First-principles data

At the HLE16 level, Ga2Si2S3O3 [P1] shows a CBM effective mass of 0.86 mₑ.

According to r2SCAN+SOC, Pt2TiGe3 [Pm, no. 6] (remark: doubtful: it includes the strain energy of another functional's geometry) has a formation energy per atom of -0.42 eV/atom.

At the HSE06 level, γ-TaNO shows a computed direct band gap of 3.659 eV. In the lab, TaNO (C2/m) shows a smallest direct gap of 2.59 eV (powder, optical).

At the PBEsol level, AlGa3SbAs3 [Pmm2, no. 25] shows a hole eff. mass (directional harmonic avg.) of 0.081 mₑ, a VRH shear modulus G of 38.11 GPa, an aggregate Young's modulus Y (VRH) of 95.45 GPa, a Poisson's ratio (Hill) of 0.252 and an empirical Vickers hardness estimate of 5.754 GPa.

According to r2SCAN, Bi2PtPdSr2 [Pc, no. 7] has a lowest optical phonon frequency at Γ (imaginary shown as negative) of 31.04 cm^-1.

According to PBEsol, Al2In2PAs3 [R3m, no. 160] (+2.25% shear strain between [1-100] and [11-20]) has an E_strained − E_unstrained of 1.449 meV per atom and a shearing stress (τ) of 0.834 GPa.

According to PBEsol, InHgNO [Pmc2_1, no. 26] has a formation energy per atom of -0.15 eV/atom.

At the vdW-DF3-opt2 level, ZrZn2O4 [Imma, no. 74] shows a CBM effective mass of 0.33 mₑ.

According to TM, CrB-type NiB has an electronic density of states near the Fermi level (within about 0.2 eV) of 0.281 states/eV per atom and a Fermi velocity averaged over the Fermi surface of 4.900 10⁵ m/s.

At the HSEsol level, CrAu5 [Cmmm] shows an electronic density of states near the Fermi level (within about 0.4 eV) of 0.211 states/eV per atom and a largest local magnetic moment (spin contribution) of 4.072 μB.

According to vdW-DF2, Pb3CdS2Se2 [Pmm2, no. 25] has a mean atomic volume of 29.6 Å³ per atom.

At the HSE06 level, Al4P2AsSb [Pmm2, no. 25] (at 2 GPa) shows a computed Eg of 1.05 eV.

According to PBEsol+U, SnSrF6 [R-3m, no. 166] has a second-order elastic constant C11 of 71.02 GPa, a second-order elastic constant C12 of 69.34 GPa, a second-order elastic constant C13 of 34.98 GPa, a second-order elastic constant C33 of 120.1 GPa and a second-order elastic constant C44 of 12.80 GPa.

At the LDA level, N2SeS2O2 [C2/c, no. 15] (remark: without LO-TO splitting) shows an ω_max(Γ) of 1179 cm^-1.

According to r2SCAN+SOC, La6P4TeSe [C2/m, no. 12] has a mean atomic volume of 29.0 Å³ per atom.

At the HSE06 level, Cd3MgS2Se2 [R3m, no. 160] shows a computed Eg of 0.94 eV.

According to PBEsol, Cu4Ni [I4/m, no. 87] (+2.4% biaxial strain in the (001) plane, other dimensions held) has an electronic density of states near the Fermi level (within about 0.2 eV) of 0.449 states/eV per atom, an E_strained − E_unstrained of 14.29 meV per atom and a direction-averaged in-plane stress σip (positive for tension) of 8.046 GPa.

At the optB86b-vdW level, Zn3Au4Hf [P4/mmm, no. 123] shows a formation energy per atom of -0.30 eV/atom.

At the PBEsol level, Cd2BeO3 [Imm2, no. 44] shows a mean atomic volume of 12.2 Å³ per atom.

At the PET-OMat-S (machine-learned potential) level, BeMg3SeTe3 [Cm] shows a mean atomic volume of 29.4 Å³ per atom.

According to MACE-MPA-0 (machine-learned potential), Ga3Al2P4Bi [R3m, no. 160] (remark: without LO-TO splitting) has an ω_max(Γ) of 427 cm^-1.

At the PBEsol level, V6GeSn [Pm-3] shows a D_calc of 7.440 g cm⁻³, a nearest-neighbor distance averaged over all atoms of 2.372 Å, an a-axis length of 4.805 Å and an average Sn-site bond length (12 nearest neighbors) of 2.717 Å.

At the PET-MAD-S 1.6 (machine-learned potential) level, IrCu3 [I4/mmm, no. 139] (remark: without LO-TO splitting) shows an ω_max(Γ) of 241 cm^-1.

According to HSE06, Ta3S2 [I4/mmm, no. 139] has a computed Eg of 0.00 eV.

According to Stillinger-Weber (force field), ZnHg2Cd2Te5 [Imm2, no. 44] has a mean atomic volume of 32.7 Å³ per atom.

At the r2SCAN level, AlTlZnSeTe3 [P1, no. 1] shows a mean atomic volume of 31.4 Å³ per atom.

According to PET-OMat-S (machine-learned potential), AlSc3N4 [R-3m, no. 166] (+1% biaxial strain in the (0001) plane) has a mean atomic volume of 10.9 Å³ per atom.

According to rVV10, TaMn3S8 [R-3m] has a formation energy per atom of -0.80 eV/atom.

According to r2SCAN, BiCa4K4As3 [I4mm, no. 107] has a D_calc of 2.946 g cm⁻³, a nearest-neighbor distance averaged over all atoms of 3.115 Å, an a-axis length of 7.328 Å, a cell length c of 15.76 Å, an avg. distance from As to its 5 NNs of 3.045 Å and an avg. distance from Bi to its 5 NNs of 3.225 Å.

According to r2SCAN, ZnHgO2 [R-3m] has a mean atomic volume of 13.5 Å³ per atom.

At the r2SCAN level, TlRhNbLi [F-43m, no. 216] shows an average lattice thermal conductivity at 300 K of 7.805 W/m-K and a κl,avg (300 K, no isotope scattering) of 7.845 W/m-K.

According to MEAM (force field), L12 MnNi3 [Pm-3m] (+2% uniaxial strain along [110]) has a mean atomic volume of 11.4 Å³ per atom. As measured, unstrained MnNi3 (Pm-3m) has a volume of 11.60 Å³/atom (diffraction).